Simulation summary

Formula & Symmetry & System & Method & Result & lab value \\
\hline
CuCoAsO$_4$ & Cmcm & - & PBE+U & cell parameter a 5.650 Å; unit-cell parameter b 8.809 Å; lattice parameter c 6.461 Å & - \\
IrOS & Cmmm & - & DFT-PBE & cell parameter a 6.415 Å; unit-cell parameter b 7.698 Å; lattice parameter c 3.401 Å; volumetric mass density 9.503 g/cm³; average nearest-neighbor distance ⟨d$_{NN}$⟩ 2.121 Å & - \\
TiNb$_2$MoN$_4$ & P-3m1 & -1.5% biaxial strain in the (0001) plane & DFT-PBEsol & cell parameter a 2.853 Å; lattice parameter c 11.27 Å; volumetric mass density 8.059 g/cm³; average nearest-neighbor distance ⟨d$_{NN}$⟩ 2.161 Å; shortest center-to-vertex distance in the Nb coordination polyhedron 2.179 Å; largest Nb–ligand distance in the first coordination shell 2.181 Å & - \\
WMoS$_2$Te$_2$ & P-6m2 & - & rev-vdW-DF2 & cell parameter a 3.351 Å; lattice parameter c 13.25 Å; volumetric mass density 7.719 g/cm³; average nearest-neighbor distance ⟨d$_{NN}$⟩ 2.585 Å; shortest center-to-vertex distance in the Mo coordination polyhedron 2.458 Å; largest Mo–ligand distance in the first coordination shell 2.458 Å & - \\
MgCuAsBr & P4/mmm & - & DFT-PBE & cell parameter a 3.906 Å; lattice parameter c 5.278 Å; volumetric mass density 5.004 g/cm³; average nearest-neighbor distance ⟨d$_{NN}$⟩ 2.639 Å & - \\
BiSbSeTe2 & R3m & - & PBE+D3(BJ) & cell parameter a 4.243 Å; lattice parameter c 29.53 Å; volumetric mass density 7.196 g/cm³; average nearest-neighbor distance ⟨d$_{NN}$⟩ 3.018 Å & - \\
YNbO$_4$ & P-4m2 & at 2 GPa & DFT-PBEsol & cell parameter a 3.546 Å; lattice parameter c 5.319 Å; volumetric mass density 6.104 g/cm³; average nearest-neighbor distance ⟨d$_{NN}$⟩ 2.086 Å; shortest center-to-vertex distance in the Y coordination polyhedron 2.161 Å; largest Y–ligand distance in the first coordination shell 2.161 Å & YNbO4 (β-fergusonite, C2/c) at ambient pressure: density 5.57 g/cm³ (calculated from cell) \\
InTe & I4/mcm & - & DFT-PBEsol & cell parameter a 8.293 Å; lattice parameter c 7.084 Å; volumetric mass density 6.610 g/cm³; average nearest-neighbor distance ⟨d$_{NN}$⟩ 3.001 Å & a = 8.444, c = 7.136 Å, density 6.29 g/cm³ (tetragonal) \\